Calculated properties

According to GGA-PBEsol, perovskite CsCdF3 has a calculated minimum direct band gap of 4.335 eV. At the GW (G₀W₀@PBE) level, Na2Te in Fm-3m (-3% uniaxial strain along [001], other dimensions held) shows a calculated minimum direct band gap of 3.539 eV. At the GW (G₀W₀@PBE) level, 2H-SnS2 in P-3m1 (-0.8% isotropic strain within the (0001) plane) shows a calculated minimum direct band gap of 2.627 eV. Experimentally, unstrained SnS2 (P-3m1) has a smallest direct gap of 2.88 eV (optical measurement). According to HSE06@PBE, zincblende ZnSe in F-43m has a calculated minimum direct band gap of 2.391 eV. Experiment gives it a band gap of 2.67 eV (zincblende). According to HSE03, antiperovskite Sr3NSb has a calculated minimum direct band gap of 0.739 eV. Experiment gives it a band gap of 1.15 eV (powder, diffuse reflectance). At the GGA-PBE level, lime (CaO) shows a calculated minimum direct band gap of 4.042 eV. Experimentally, it has a smallest direct gap of 6.88 eV (NaCl type, single crystal, 2 K, direct gap at X point). At the HSE level, antifluorite Li2Te in Fm-3m (-1.2% uniaxial strain along [111]) shows a calculated minimum direct band gap of 3.929 eV. At the GFN1-xTB (tight binding) level, SiC in P3m1 (+1.5% (0001) biaxial strain, out-of-plane dimension fixed) shows a calculated minimum direct band gap of 2.243 eV. When unstrained SiC (cubic, F-43m) is measured, the smallest direct gap is 6.0 eV (300 K). At the GLLB-SC level, wurtzite BP in P63mc shows a calculated minimum direct band gap of 3.327 eV. When BP (F-43m) is measured, the smallest direct gap is 4.25 eV (film, photo- and electroreflectance). According to GGA-PBE, RbYS2 in R-3m has a calculated minimum direct band gap of 2.940 eV. At the TASK level, NaInSe2 (sodium indium selenide) in R-3m shows a calculated minimum direct band gap of 2.508 eV. According to PBE+D4, rock-salt NaBr in Fm-3m has a calculated minimum direct band gap of 4.125 eV. Experiment gives it a band gap of 7.5 eV (NaCl structure, approximate value).